Computed values

Compound & Symmetry & Theory & Result & experiment \\
\hline
NaTiF$_{5}$ & C2/c & HSE & theoretical band gap E$_{g}$ 6.3 eV & - \\
CsBaVO4 & Pnma & r2SCAN shifted to the HSE06 gap & n$_{∞}$ 1.88; ion-clamped dielectric constant 3.52; real part of the complex refractive index at 589 nm 1.91; zero-frequency electronic birefringence Δn(0) 0.005; Δn at 589 nm 0.004; Abbe number V$_{d}$ 36 & - \\
chromium tribromide & R$\bar{3}$ & r2SCAN+U+rVV10 & m(Cr) 2.91 μB; m(Br) -0.06 μB & ordered moment 2.83 μB (rhombohedral BiI3 type, for Cr, polarized neutron diffraction) \\
ScTi2Se4 & C2/m & HSE & theoretical band gap E$_{g}$ 0.8 eV & - \\
ScVTe$_{2}$O$_{8}$ & P2$_{1}$/c & r2SCAN+rVV10 & single-crystal elastic constant C11 67.9 GPa; single-crystal elastic constant C12 24.9 GPa; single-crystal elastic constant C13 34.6 GPa; single-crystal elastic constant C22 108 GPa; single-crystal elastic constant C23 44.3 GPa; single-crystal elastic constant C33 103 GPa & - \\
Ca$_{2}$PtZn$_{5}$ & Cmcm & r²SCAN & ε″ (interband, 0.5 eV) 99; ε″ (interband, 0.75 eV) 64; ε″ (interband, 1 eV) 59; ε″ (interband, 1.25 eV) 40; ε″ (interband, 1.5 eV) 25; ε″ (interband, 2 eV) 15 & - \\
ScMg$_{2}$Sn & P4/mmm & r²SCAN & reflectivity at 450 nm 55 %; reflectivity at 550 nm 52 %; reflectivity at 633 nm 50 %; reflectivity at 650 nm 50 % & - \\
Ba$_{3}$Au$_{2}$Zn$_{3}$ & Cmcm & r²SCAN & N_5d(E$_{F}$) of Ba in states/(eV·Ba atom) 1.12; N_5d(E$_{F}$) of Au in states/(eV·Au atom) 0.054; N_3d(E$_{F}$) of Zn in states/(eV·Zn atom) 0.005 & - \\